Computed values

[DFT-LDA] barium calcium tungstate (Ba2CaWO6) (space group I4/m) (remark: without LO-TO splitting): highest phonon wavenumber at q = 0 (without LO–TO splitting) = 834 cm⁻¹; vs lab value: highest zone-centre phonon = 834 cm⁻¹ (powder, Raman)
[MACE-MPA-0 (machine-learned potential)] ordered Sn0.5Si0.5O2 (space group I-4m2) (remark: without LO-TO splitting): highest phonon wavenumber at q = 0 (without LO–TO splitting) = 807 cm⁻¹